Calculated properties

When HAlO2 [R3m] is calculated with MACE-MPA-0 (machine-learned potential), the atomic volume is 8.0 Å3/atom. Experiment gives HAlO2 (Pnma) a volume of 7.38 Å³/atom (diffraction). We ran HSE06@PBE on tetragonal ordered Mg₀.₇₅Zn₀.₂₅S [P4/mmm] and found that its calculated energy gap is 2.02 eV. We ran r²SCAN on triclinic CaZn₂Al₂Se₆ [P1] and found that its atomic volume is 26.3 Å3/atom. When monoclinic ordered NbGe₀.₇₅Sn₀.₂₅ [Pm] is calculated with LDA, the density of electronic states g(E) within roughly 0.2 eV on either side of the Fermi level is 0.639 states/eV per atom. We ran HSE06 on monoclinic ordered Hg₀.₅Cd₀.₅Se₀.₇₅Te₀.₂₅ [Pm] and found that its calculated min. direct gap is 0.323 eV. When monoclinic In₂BiSbSe₄ [P2/m] is calculated with PET-OMAD-S (machine-learned potential), the atomic volume is 26.8 Å3/atom. When cubic MoNiCuAl [F4̄3m] (using the TiNiCuAl cell parameters) is calculated with r²SCAN, the magnetization M is 0.39 Bohr magnetons per atom. When tetragonal Ti₂ZrVGe₂ [P4̄m2] ((001) in-plane biaxial strain of -0.5%) is calculated with PBEsol, the atomic volume is 16.2 Å3/atom. When orthorhombic MgLa₂ [Cmcm] ((001) in-plane biaxial strain of +0.5%) is calculated with SevenNet-l3i5 (machine-learned potential), the atomic volume is 33.3 Å3/atom. When tetragonal ordered GeAs₀.₅P₀.₅ [I4₁md] is calculated with mBEEF (remark: doubtful: it includes the strain energy of another functional's geometry), the ΔE_mix vs. I4mm GeP and I4mm GeAs is 11.71 meV atom⁻¹. When ZrPd2In [Fm-3m] is calculated with r²SCAN, the atomic volume is 17.8 Å3/atom. When trigonal LuZrPd₂Sb₂ [P3̄m1] (using the LaZrPd₂Sb₂ cell parameters) is calculated with HSE06, the calculated energy gap is 0.00 eV. When monoclinic Ga₂TeSSe [Cc] is calculated with PBEsol, the K_0 is 23 GPa. We ran PBEsol on orthorhombic MgGe₂O₅ [Cmcm] and found that its atomic volume is 10.7 Å3/atom. When Hf2Ni [I4/mcm] is calculated with PBEsol (remark: without LO-TO splitting), the highest optical phonon frequency at Γ is 225 1/cm. When trigonal ordered Mg₀.₅Zn₀.₅O [P3m1] (uniaxial [0001] strain of +1.5%) is calculated with HSE06+BSE, the n_BSE(589 nm) is 1.968.